Calculated properties

1. Au (space group Fm-3m), at 7.5 GPa: RPBE volume 17.8 Å³/atom; vs experiment: Au (Fm-3m) at ambient pressure: volume = 16.96 Å³/atom (diffraction)
2. In2Ag2Au3Sb3 (space group Pm): r²SCAN volume 23.2 Å³/atom
3. PtSn2S4Se2 (space group P3m1), at 3 GPa: PET-OMAD-S+D3(BJ) (machine-learned potential) volume 19.0 Å³/atom
4. ordered Sc0.5In0.5N (space group C2/m), under biaxial strain of +1.6% in the (001) plane: PBE volume 12.6 Å³/atom